With r2SCAN meta-GGA, we obtain for Dy3O12Sb5 in I-43m, cubic a shear modulus of 48 GPa and a Young's modulus of 118 GPa.
Calculations on AlNO2Zn2 in Imm2, orthorhombic with HSE06 hybrid DFT yield a volume of 11.3 Å³/atom.
With r2SCAN meta-GGA, we obtain for Ga2Se3 (gallium(III) selenide) in C2/c, monoclinic a volume of 26.2 Å³/atom. As measured, Ga2Se3 (Cc) has a volume of 24.56 Å³/atom (diffraction).
With r2SCAN meta-GGA, we obtain for Ge2Nd2Zn15 in R-3m, rhombohedral (remark: 4f moments left out) a net magnetic moment of 0.00 μB/atom.